[GFN1-xTB (tight binding)] epsilon-TiO, (0001) plane strained biaxially by +1.5%: density of states within about 0.2 eV of the Fermi level = 0.958 states/eV per atom, energy relative to the unstrained cell = 5.585 meV/atom, mean in-plane stress, positive in tension = 5.161 GPa
[r²SCAN] ScNb3C2P2 (P3m1): energy of formation = -1.0 eV per atom
[r²SCAN+D3(BJ)] C₆H₈FNS₂ (P4₁) (remark: doubtful): mean electron mass = 5.62 electron masses
[MS2] B₆As (R-3m), +1.5% [0001]/[11-20] shear strain: mean electron mass = 0.33 electron masses
[SevenNet-l3i5 (machine-learned potential)] AuCu3-type PuPt₃: energy of formation = -0.5 eV per atom [lab value: formation enthalpy = -219 kJ/mol (298 K, Knudsen effusion mass spectrometry)]
[SevenNet-l3i5 (machine-learned potential)] ZrNb₂Mn (P4/mmm): elastic constant C44 = 26.30 GPa, Poisson's ratio (Hill average) = 0.406, longitudinal speed of sound in a polycrystal = 4.797 km/s, transverse speed of sound in a polycrystal = 1.912 km/s, elastic Debye temperature = 246.4 K
[PET-OMat-S (machine-learned potential)] BeHg₃S₄ (P-43m), (001) plane strained biaxially by -1.2%: volume = 23 Å³ per atom
[r²SCAN] Mg₂FeO₄ (Cmmm), up-up-down magnetic order: net moment = 0.1 μB per atom
[GGA-PBEsol] ZnIr₂Ge (Fm-3m): bulk modulus = 245 GPa
[GGA-PBEsol] Ti₇InN₂ (Fm-3m): density of states within about 0.2 eV of the Fermi level = 1.044 states/eV per atom, shear modulus (Hill average) = 75.08 GPa, Young's modulus (Hill average) = 196.6 GPa, elastic constant C11 = 274.8 GPa, elastic constant C12 = 119.9 GPa, elastic constant C44 = 73.56 GPa
[GGA-PBEsol] Sn₂Si₆C₇Ge (R3m): computed band gap = 0.0 eV
[HSE06+D3] P (R-3m), -1.2% uniaxial strain along [0001]: volume = 28 Å³ per atom [lab value: unstrained P (Cmce): volume = 19.03 Å³/atom (293 K, diffraction)]
[HSE06@PBE] LaLuO3 (P3m1): computed band gap = 6.0 eV [lab value: LaLuO3 (perovskite, Pnma): optical gap = 5.6 eV]
[GGA-PBEsol] Mn₅B₂ (C2/c): net moment = 0.3 μB per atom
[r²SCAN] FeSi₂ (Cmce), (010) plane strained biaxially by -2%: hole mass (harmonic mean over directions) = 0.276 m_e, energy relative to the unstrained cell = 13.33 meV/atom, mean in-plane stress, positive in tension = -9.106 GPa [lab value: unstrained FeSi2 (Cmce): hole mass = 0.9 m_e (multi-band fit to Udono's measured conductivity)]
[optB88-vdW] PdPtNi₄B₂ (Amm2), (001) plane strained biaxially by +1.6%: density of states within about 0.2 eV of the Fermi level = 0.656 states/eV per atom
[r²SCAN] Ta₅Ag₃ (C2/m), (010) plane strained biaxially by +0.8%: volume = 18 Å³ per atom
[vdW-DF2] C28H30O2S2 (P-1): computed band gap = 0.7 eV
[PET-OMat-S (machine-learned potential)] MgV₂S₄ (Pnnm) (remark: without LO-TO splitting): top optical phonon = 448 cm⁻¹
[r²SCAN] Pt₄P₂O₉ (Pnma): volume = 13 Å³ per atom
[HSE] Ru₄IrPdGe₂ (P-4m2): energy of formation = -0.1 eV per atom
[GGA-PBEsol] LiHf₂N₃ (P-3m1): bulk modulus = 147 GPa
[revTPSS] Pb₃Mg₃S₂Se₄ (P-3m1) (remark: doubtful: it includes the strain energy of another functional's geometry): energy of formation = -0.9 eV per atom
[GGA-PBEsol] Ba₂VO₃H (Immm) (remark: doubtful: it relaxed to a cell whose proportions differ from the given one's by over 8%): bulk modulus = 104 GPa